{"compound": "Ni2Th2CmN5", "space_group": "Immm", "method": "r²SCAN", "calculated bandgap energy [eV]": 0.00}
{"compound": "NiSi2", "space_group": "Pnnm", "system": "(120) face, spin polarisation off", "method": "r²SCAN", "E_surf [J m⁻²]": 1.38}
{"compound": "Au2Be", "space_group": "I4/mcm", "method": "PBE", "calculated density [g/cm³]": 15.17, "ΔE vs. competing phases [meV per atom]": 12, "crystal binding energy relative to isolated atoms [eV atom⁻¹]": 3.40, "D(EF) [per eV per atom]": 0.18}
{"compound": "TmNiIn", "space_group": "P-62m", "method": "r²SCAN", "formation energy from the elements [eV atom⁻¹]": -0.56}
{"compound": "LiLa2CCl2", "space_group": "P-3m1", "system": "(0001) face", "method": "r²SCAN", "E_surf [J m⁻²]": 0.35}
{"compound": "Sr2Al12H", "space_group": "Pm", "system": "spin polarisation off", "method": "r²SCAN", "calculated density [g/cm³]": 2.90, "crystal binding energy relative to isolated atoms [eV atom⁻¹]": 3.36, "D(EF) [per eV per atom]": 0.281}
{"compound": "Ca2P2Se6", "space_group": "R-3", "method": "r2SCAN+rVV10", "average volume per atom [Å3/atom]": 26.8, "lab value": "Ca2P2Se6 (P21/c): volume 24.90 Å³/atom (diffraction)"}
{"compound": "Mo3B2S9", "space_group": "P-62m", "method": "r2SCAN+rVV10", "net magnetic moment μ [Bohr magnetons per atom]": 0.00}
{"compound": "c-GaN with 10^16.7 cm⁻³ of Mg incorporated during growth (1400 °C, anion share 0.9, 10^−2 bar hydrogen) and a subsequent anneal at 800 °C", "method": "VASP (PBEsol with hybrid band edges)", "remark": "hydrogen from H2 or its compound with the anion, whichever gives it the lower chemical potential", "acceptor ionisation energy [eV]": 0.127}
{"compound": "CeAlSi2", "space_group": "P-3m1", "method": "r²SCAN", "remark": "the magnetic order is undecided", "site magnetic moment (max.) [Bohr magnetons]": 0.90, "saturation magnetisation μ_0M_s [T]": 0.00, "abs(P(EF)) [%]": 0.0, "energy gain of the FM state over the most stable alternative spin configuration [meV per magnetic atom]": -1}
{"compound": "CuAl2-type Mo2B", "method": "r2SCAN+rVV10", "net magnetic moment μ [Bohr magnetons per atom]": 0.00}
{"compound": "RhB", "space_group": "P-6m2", "system": "(10-10) surface", "method": "r2SCAN+rVV10", "E_surf [J m⁻²]": 2.32}
{"compound": "Na5C2H3Cl5", "space_group": "P2/m", "method": "DD-RSH-CAM", "calculated bandgap energy [eV]": 8.33}
{"compound": "2H-MoS2", "method": "HSE06", "calculated direct band gap [eV]": 2.08}
{"compound": "Tl4OF2", "space_group": "I-42m", "method": "vdW-DF-cx", "energy cost of exfoliation per unit area (ΔE_exf) [meV Å⁻²]": 19.1}
{"compound": "CsCu3Au6", "space_group": "P-31m", "method": "PBE", "calculated density [g/cm³]": 10.88, "ΔE vs. competing phases [meV per atom]": 88, "crystal binding energy relative to isolated atoms [eV atom⁻¹]": 2.99, "D(EF) [per eV per atom]": 0.34}